Simulation summary

compound, symmetry, system, functional, remark, highest-frequency Γ mode without LO–TO splitting [cm^-1], expt.
nickeline (NiAs), P63/mmc, at 10 GPa, PBEsol, without LO-TO splitting, 333, -
RbGeBr2I, #123, -, PBE, without LO-TO splitting, 70, -
tetragonal tungstia, #130, -, PET-MAD-S 1.6 (machine-learned potential), without LO-TO splitting, 1026, -
Al2PN, #115, -, PBE, without LO-TO splitting, 508, -
HgMnTe2, #164, -, LDA, doubtful: it relaxed to a cell whose proportions differ from the given one's by over 8%; without LO-TO splitting, 242, -
ordered Ge0.125Si0.875, #115, -3% (001) biaxial strain, r2SCAN, without LO-TO splitting, 533, -
NiCuSnBi, #156, -, PET-OMat-S (machine-learned potential), without LO-TO splitting, 222, -
ordered In0.25Ga0.75As, #38, -, r2SCAN, without LO-TO splitting, 255, -
Ga4P2AsSb, #8, -, GFN1-xTB (tight binding), without LO-TO splitting, 317, -
Zr2Ag, #139, -, r2SCAN, without LO-TO splitting, 206, -
MgCdF4, Cmmm, -1.5% biaxial strain in the (010) plane, LDA, without LO-TO splitting, 557, -
wurtzite gallium mononitride, #186, strained +1.5% in shear between [1-100] and [0001], Stillinger-Weber (force field), without LO-TO splitting, 868, "unstrained GaN (P63mc): highest zone-centre phonon = 692 cm⁻¹ (300 K, inelastic x-ray scattering)"
ordered Ge0.5Si0.5O2, #65, lattice parameters set to TiSiO4 values, SevenNet-l3i5 (machine-learned potential), without LO-TO splitting, 789, -
Li2PdH4, #139, +1.5% (001) biaxial strain, PBE, without LO-TO splitting, 1874, -
HfTa3Si4, #51, -, MACE-MPA-0 (machine-learned potential), without LO-TO splitting, 385, -
2H-Si0.5Ge0.5, -, +2.4% (10-10) biaxial strain, PBEsol, without LO-TO splitting, 395, "Si0.5Ge0.5 (diamond-type random alloy, Fd-3m): highest zone-centre phonon = 490 cm⁻¹ (film, 300 K, Raman scattering)"
Ta2WRu, #123, -, r2SCAN, without LO-TO splitting, 214, -
γ-gallium monoselenide, -, -, r²SCAN+D3(BJ)-ATM, without LO-TO splitting, 310, "highest zone-centre phonon = 307.4 cm⁻¹ (γ, single crystal, 298 K, A1 mode, Raman scattering)"
Cd2GeSiO6, #146, -, r2SCAN, without LO-TO splitting, 746, -
B2NAs, #115, -, MACE-MPA-0+D3(BJ) (machine-learned potential), doubtful: it relaxed to a cell whose proportions differ from the given one's by over 8%; without LO-TO splitting, 786, -
GaInO3, #194, lattice parameters set to ScInO3 values, PBE, without LO-TO splitting, 524, -
HfB2, P6/mmm, on the lattice of AlB2, r2SCAN, without LO-TO splitting, 991, -
columbium carbide, #194, -, PET-OMAD-S (machine-learned potential), without LO-TO splitting, 644, -
ordered GaP0.5As0.5, #156, -, PBEsol, without LO-TO splitting, 350, -
In3GaSe3S, P3m1, -, LDA, without LO-TO splitting, 281, -
WNi2Al, #225, at p = 4 GPa, EAM (force field), without LO-TO splitting, 297, -
wurtzite indium monophosphide, #186, "uniaxial strain ∥ [0001]: +4.5%, transverse dimensions constant", GFN1-xTB (tight binding), without LO-TO splitting, 315, "unstrained InP (zinc blende, F-43m): highest zone-centre phonon = 305 cm⁻¹ (single crystal, 300 K, Raman scattering)"
Ca3PF3, #221, -, PBEsol, without LO-TO splitting, 406, -
vacancy-ordered double perovskite cesium titanium(IV) chloride, -, at p = 6 GPa, PW91, without LO-TO splitting, 329, -
orthorhombic ferrous disulfide, -, -2% (001) biaxial strain, PET-OMAD-S (machine-learned potential), without LO-TO splitting, 483, unstrained FeS2 (Pnnm): highest zone-centre phonon = 455 cm⁻¹ (Raman scattering)
MoSiC2, #156, -, PET-MAD-S 1.6 (machine-learned potential), without LO-TO splitting, 820, -
Zr2CSi, #25, -, PET-MAD-S 1.6 (machine-learned potential), without LO-TO splitting, 402, -